DFT results

Compound & Symmetry & System & Theory & Remark & Total EPC strength λ & Electron mean free path at room temperature [nm] & observed \\
\hline
TaW4Nb & Cmm2 & - & DFT (r2SCAN) & - & 0.325 & 13.80 & - \\
Mg7Sn & Fm-3m & - & DFT (r2SCAN) & - & 0.396 & 12.62 & - \\
HfCo$_2$Si$_2$ & I4/mmm & biaxially strained by +3% in the (100) plane & DFT (PBEsol) & - & 0.232 & 9.248 & - \\
YLaCd$_4$ & F$\bar{4}$3m & keeping the Mg$_4$LaY lattice & DFT (r2SCAN) & - & 0.830 & 2.955 & - \\
NbGe2 & Fddd & - & DFT (r2SCAN) & - & 0.502 & 5.266 & NbGe2 (P6422): electron–phonon coupling constant = 0.51 (single crystal, by McMillan's formula, inverted McMillan equation) \\
MoV & Cmm2 & keeping the NbMo lattice & DFT (PBEsol) & - & 0.584 & 4.859 & - \\
Al$_2$V & Cmmm & keeping the TiAl$_2$ lattice & DFT (r2SCAN) & - & 0.428 & 3.728 & - \\
EuGe2-type BaSi$_2$ & - & biaxially strained by -1.5% in the (11$\bar{2}$0) plane & DFT (r2SCAN) & - & 0.368 & 8.941 & - \\
CuPt$_2$ & C2/c & - & DFT (r2SCAN) & - & 0.461 & 5.051 & - \\
W$_6$SiAs & Pm$\bar{3}$ & keeping the V$_6$SiAs lattice & DFT (PBEsol) & - & 0.441 & 9.128 & - \\
SrZn & Cmcm & on the lattice of SrAl & DFT (r2SCAN) & - & 0.524 & 5.220 & - \\
PdCu$_4$La & F$\bar{4}$3m & - & DFT (r2SCAN) & - & 0.487 & 4.671 & - \\
SrCu4In & F-43m & on the lattice of CaCu4In & DFT (PBEsol) & - & 0.277 & 9.030 & - \\
Al$_2$Cu$_2$Ru & Cm & - & DFT (r2SCAN) & - & 0.282 & 7.623 & - \\
In & I4/mmm & +1.6% uniaxial strain along [110] & DFT (PBEsol) & - & 0.863 & 10.06 & unstrained In (I4/mmm): electron–phonon coupling constant = 0.81 (empirical, from tunnelling, Tc and specific heat) \\
Ti2HfN3 & Immm & - & DFT (r2SCAN) & - & 0.860 & 3.146 & - \\
RuV$_3$ & Pm$\bar{3}$n & - & DFT (r2SCAN) & - & 0.529 & 3.368 & - \\
NbTaZrSi$_6$ & P2 & - & DFT (r2SCAN) & - & 0.252 & 16.33 & - \\
CrB-type NbB & - & - & DFT (PBEsol) & - & 0.230 & 16.97 & - \\
AlV$_3$ & Cmmm & - & DFT (PBEsol) & - & 0.789 & 2.312 & - \\
ZnAg$_3$ & Pm$\bar{3}$m & - & DFT (r2SCAN) & - & 0.294 & 19.63 & - \\
IrTi & Cmcm & keeping the VIr lattice & DFT (r2SCAN) & - & 0.420 & 7.299 & - \\
ZnCuRhAu & F$\bar{4}$3m & - & DFT (r2SCAN) & - & 0.099 & 43.23 & - \\
V$_4$C$_3$ & Cmmm & - & DFT (r2SCAN) & - & 0.495 & 3.967 & - \\
MoWZrN$_2$ & Cc & - & DFT (r2SCAN) & - & 0.442 & 3.934 & - \\
GaAg$_3$Ca$_2$ & Cm & - & DFT (r2SCAN) & - & 0.423 & 5.692 & - \\
NiNbTi & Fmmm & - & DFT (r2SCAN) & - & 0.521 & 2.492 & - \\
CuPdS$_2$ & Pmna & keeping the PtCuS$_2$ lattice & DFT (r2SCAN) & - & 0.219 & 9.163 & - \\
CdPtV$_6$ & Pm$\bar{3}$ & - & DFT (PBEsol) & doubtful & 0.754 & 1.322 & - \\
AgAl7 & C2/m & on the lattice of CuAl7 & DFT (r2SCAN) & - & 0.364 & 16.64 & - \\
NiIrW$_2$ & Pmm2 & - & DFT (r2SCAN) & - & 0.393 & 6.019 & - \\
W$_3$Ta$_2$Hf & Cmm2 & keeping the TiTa$_2$W$_3$ lattice & DFT (PBEsol) & - & 1.128 & 4.721 & - \\